Simulation summary

We ran HSE06 on In2Al3PAs4 (I-4m2, No. 119) (at 4 gigapascals) and found that its calculated smallest direct gap is 1.934 eV.
We ran HSE06+D3(BJ) on Hf3S3SeTe2 (P31m, No. 157) and found that its calculated smallest direct gap is 1.583 eV, its GH is 30.50 GPa, its isotropic Young's modulus in the Voigt–Reuss–Hill (VRH) scheme is 73.59 GPa, its second-order elastic constant C11 is 132.0 GPa, its second-order elastic constant C12 is 26.04 GPa and its second-order elastic constant C13 is 11.37 GPa.
We ran DD-r2SCANH on ScInAl2N4 (P-4m2, No. 115) and found that its calculated smallest direct gap is 3.650 eV.
We ran HSE06 on Sr4YSc7O16 (Pm, No. 6) (at 4 gigapascals) and found that its calculated smallest direct gap is 5.176 eV.
When Mg2GaPN4 (Pmn2_1, No. 31) (biaxial ε∥ = +1.6%, (001) plane) is calculated with PBEsol, the calculated smallest direct gap is 2.348 eV.
We ran DD-r2SCANH on H2InCl5 (P1, No. 1) (at the lattice parameters of H2GaCl5) and found that its calculated smallest direct gap is 6.800 eV.
When Y2PdZnO6 (R-3) is calculated with HSE06, the calculated smallest direct gap is 3.372 eV and the directionally averaged hole effective mass (harmonic mean) is 1.712 m0.
When TaRuAs (F-43m, No. 216) (biaxial ε∥ = +1.5%, (111) plane) is calculated with HSE06, the calculated smallest direct gap is 1.425 eV.
When wurtzite GaN (P63mc) is calculated with LDA, the calculated smallest direct gap is 1.944 eV. As measured, it has a band gap of 3.3 eV (wurtzite).
We ran HISS on Ag2InGaSe4 (I-42m, No. 121) and found that its calculated smallest direct gap is 1.193 eV. Measurements on AgGa0.5In0.5Se2 (alloy, I-42d) find a band gap of 1.4 eV (optical transmission edge).
We ran PBEsol+D3(BJ)-ATM on ScInS2 (P63/mmc) and found that its calculated smallest direct gap is 1.118 eV.
When CaMg3Se4 (Cm) (at 3 GPa) is calculated with GW (G0W0 from r2SCAN), the calculated smallest direct gap is 3.510 eV.